MnCr6Ga6 intermetallic (Immm, No. 71) was studied in r2SCAN (remark: doubtful), where its density of states within about 0.4 eV of the Fermi level equals 0.578 states/eV per atom and its spin polarisation near the Fermi level equals 15.79 %. Within r2SCAN+rVV10, VSn4S8Se2 (P3m1, No. 156) is found to have a density of states within about 0.4 eV of the Fermi level of 0.183 states/eV per atom, a spin polarisation near the Fermi level of 67.24 % and a largest spin moment on one atom of 1.421 μB. Ba3SrFe2Se9 (barium strontium iron selenide) (P3m1, No. 156) (pressurized to 6 GPa) was studied in r2SCAN (remark: not the ground state), where its density of states within about 0.4 eV of the Fermi level equals 0.558 states/eV per atom, its spin polarisation near the Fermi level equals 4.13 % and its largest spin moment on one atom equals 3.265 μB. Within r2SCAN, HfZrTa4Mo2C6 (Pm, No. 6) (+1.5% (010) biaxial strain, out-of-plane dimension fixed) is found to have a density of states within about 0.4 eV of the Fermi level of 0.272 states/eV per atom, an energy relative to the unstrained cell of 11.46 meV/atom and a mean in-plane stress, positive in tension of 9.475 GPa. TaRh intermetallic (Pmma, No. 51) was studied in HSEsol+SOC, where its density of states within about 0.4 eV of the Fermi level equals 0.659 states/eV per atom. Co6PtPd (Cm) was studied in HSE06, where its density of states within about 0.4 eV of the Fermi level equals 0.219 states/eV per atom, its spin polarisation near the Fermi level equals -33.90 % and its largest spin moment on one atom equals 2.216 μB. TaCu6Al5 intermetallic (Cmmm, No. 65) ((001) plane strained biaxially by +1.6%) was studied in vdW-DF-cx, where its density of states within about 0.4 eV of the Fermi level equals 0.400 states/eV per atom. Cs2CrClBr5 (I4mm, No. 107) (ISPIN = 1) was studied in AM05, where its density of states within about 0.4 eV of the Fermi level equals 0.905 states/eV per atom. Within revTPSS, AuSnSb (gold tin antimonide) (P4222, No. 93) is found to have a density of states within about 0.4 eV of the Fermi level of 0.397 states/eV per atom. Within GFN1-xTB (tight binding), tungsten diselenide (Pmn21, No. 31) (pressurized to 8 GPa) is found to have a density of states within about 0.4 eV of the Fermi level of 0.288 states/eV per atom and an enthalpy relative to the P-6m2 structure of -96.27 meV/atom. Within r2SCAN, Hf9Ta2NbO3 (P-3m1) is found to have a density of states within about 0.4 eV of the Fermi level of 0.540 states/eV per atom. La3FeAl2O9 (lanthanum iron aluminum oxide) (Cmmm, No. 65) (-0.8% strain applied along the [010] axis) was studied in PBEsol, where its density of states within about 0.4 eV of the Fermi level equals 0.214 states/eV per atom, its spin polarisation near the Fermi level equals -78.69 % and its largest spin moment on one atom equals 1.055 μB. CaGaIn intermetallic (P63/mmc, No. 194) was studied in WC, where its density of states within about 0.4 eV of the Fermi level equals 0.401 states/eV per atom. trirutile iron tellurate was studied in PBEsol, where its density of states within about 0.4 eV of the Fermi level equals 0.515 states/eV per atom, its spin polarisation near the Fermi level equals -52.95 % and its largest spin moment on one atom equals 1.138 μB. In the lab, it shows an ordered moment of 4.19 μB (powder, for Fe, 4.2 K, neutron diffraction). Pt2Ni3IrAl6 intermetallic (Amm2, No. 38) was studied in MS-B86bl, where its density of states within about 0.4 eV of the Fermi level equals 0.400 states/eV per atom. Within BLYP, HfNbMo2N4 (hafnium niobium molybdenum nitride) (P3m1, No. 156) is found to have a density of states within about 0.4 eV of the Fermi level of 0.502 states/eV per atom. Within HSE06, Mg2HfZrRh2Ga2 (P-4m2, No. 115) (ordered, space group P-4m2, 100% unlike pairs) is found to have a density of states within about 0.4 eV of the Fermi level of 0.357 states/eV per atom. Within HSE12s, Ti2Co2SiGe (Pm, No. 6) (ordered, space group Pm, 58% unlike pairs) is found to have a density of states within about 0.4 eV of the Fermi level of 0.472 states/eV per atom. Ta2Ni3PdAu2 intermetallic (C222, No. 21) was studied in r2SCAN+rVV10, where its density of states within about 0.4 eV of the Fermi level equals 0.710 states/eV per atom. In4Al2N3Sb3 (P3m1, No. 156) (with the lattice vectors of In4Al2N3As3) was studied in PBEsol, where its density of states within about 0.4 eV of the Fermi level equals 0.274 states/eV per atom. Within HSE06, Ta2Pt2Se5Te3 (P3m1) is found to have a density of states within about 0.4 eV of the Fermi level of 0.344 states/eV per atom. Within r2SCAN, gamma-brass Cu9In4 is found to have a density of states within about 0.4 eV of the Fermi level of 0.183 states/eV per atom. Ti3NbMn4 (C2/m) was studied in r2SCAN+rVV10, where its density of states within about 0.4 eV of the Fermi level equals 1.060 states/eV per atom and its energy relative to the Fmmm order equals 1.592 meV/atom. Within r2SCAN, CrRu2ZnCd intermetallic (Pmmn, No. 59) (with the lattice vectors of CrRu2ZnGa) is found to have a density of states within about 0.4 eV of the Fermi level of 0.787 states/eV per atom, a spin polarisation near the Fermi level of 27.05 % and a largest spin moment on one atom of 1.488 μB. PbCdSn2TeSe3 (Pmm2, No. 25) was studied in r2SCAN (remark: doubtful), where its density of states within about 0.4 eV of the Fermi level equals 0.080 states/eV per atom. Within LDA, Nb4MnRu intermetallic (Pmmn, No. 59) is found to have a density of states within about 0.4 eV of the Fermi level of 0.781 states/eV per atom. Ba3La6Fe2Co intermetallic (P-31m, No. 162) was studied in HSE06, where its density of states within about 0.4 eV of the Fermi level equals 0.870 states/eV per atom. Within r2SCAN, In3Ga3N3PAs2 (P1, No. 1) (pressurized to 4.5 GPa) is found to have a density of states within about 0.4 eV of the Fermi level of 0.136 states/eV per atom. Au6Sn5 intermetallic (C2/c, No. 15) ((001) plane strained biaxially by +1.5%) was studied in r2SCAN+SOC, where its density of states within about 0.4 eV of the Fermi level equals 0.376 states/eV per atom. Ge9Si2C (P3m1) was studied in MS-PBEl, where its density of states within about 0.4 eV of the Fermi level equals 0.082 states/eV per atom. Pb5Se5O (C2/m, No. 12) was studied in MS-PBEl, where its density of states within about 0.4 eV of the Fermi level equals 0.426 states/eV per atom. InNiF6 (R-3) (no spin) was studied in LDA, where its density of states within about 0.4 eV of the Fermi level equals 0.569 states/eV per atom.